Calculated properties

## gallium(III) arsenide, (110)-oriented surface, 8.2 Å film
DFT (PBE) results
surface energy: 0.55 J/m2
experimental value: surface energy = 0.86 J/m² (zinc-blende, (110) face)

## CGe3Si3Sn (Cm), (010)-oriented surface, 7.6 Å film
DFT (PBE) results
electron affinity: 4.49 eV

## AlInP2 (R3m)
revPBE+D3(BJ) results
remark: doubtful: it includes the strain energy of another functional's geometry
formation energy: -0.29 eV/atom

## NbSiC2 (P63mc), (10-10) surface, 11.0 Å film
DFT (PBEsol) results
density of states within about 0.2 eV of the Fermi level: 0.273 states/eV per atom

## TiP2O7 (Pa-3), As substituting for P, 1 in 8
MACE-MPA-0 (machine-learned potential) results
substitution energy: 4.09 eV

## HfN4Nb3 (Imm2), neutral vacant Nb site (VNb) (site 1 of 2), 32-atom cell
DFT (PBEsol) results
density of states within about 0.4 eV of the Fermi level: 0.279 states/eV per atom

## Ga2InO6Sc (R3)
DFT (PBEsol) results
shear modulus (Hill average): 79.03 GPa
Young's modulus (Hill average): 208.9 GPa
elastic constant C11: 328.9 GPa
elastic constant C12: 164.4 GPa
elastic constant C13: 124.4 GPa
elastic constant C33: 284.9 GPa

## AlGa5N3P3 (P3m1), neutral vacant Ga site (VGa) (site 5 of 5), 48-atom cell
DFT (PBEsol) results
largest shift of a host atom: 0.366 Å

## LaO8Ta2Y (P2), Zr atom occupying a Ta lattice site (ZrTa) (site 1 of 2), 1 in 4
DFT (PBE) results
lattice constant a: 5.262 Å
lattice constant b: 5.660 Å
lattice constant c: 5.451 Å
mean distance from the doped site to its 6 nearest neighbours: 2.131 Å
change in volume per atom: 0.702 %

## δ′-Ti2N (I41/amd), (101) surface, 11.2 Å film
PET-MAD-S 1.6 (machine-learned potential) results
surface energy: 2.55 J/m2

## Si5Ge3 (P-43m)
GFN1-xTB (tight binding) results
volume: 22.8 Å³/atom

## beta-Ge3N4 (P63/m)
r2SCAN meta-GGA results
volume: 12.3 Å³/atom

## N4Ti3Zr (Cmmm), Bi atom occupying a Zr lattice site (BiZr), 1 in 4
r2SCAN meta-GGA results
density of states within about 0.4 eV of the Fermi level: 0.430 states/eV per atom

## YNiAl (P-62m), neutral Ni-on-Al antisite, 27-atom cell
DFT (PBEsol) results
mean outward shift of the defect site's first shell of neighbours: -0.021 Å
largest shift of a host atom: 0.086 Å

## Ga3InN4 (P6_3mc), neutral vacant In site (VIn), 32-atom cell
HSE06@PBE results
remark: doubtful
calculated widest gap near the Fermi level: 0.961 eV
experimental value: In0.25Ga0.75N (alloy, wurtzite, P63mc): band gap = 2.71 eV (film, spectroscopic ellipsometry)

## HfN5Ti4 (C2/m), O atom occupying a N lattice site (ON) (next to 2 Hf and 4 Ti), 1 in 15
r2SCAN meta-GGA results
density of states within about 0.4 eV of the Fermi level: 0.409 states/eV per atom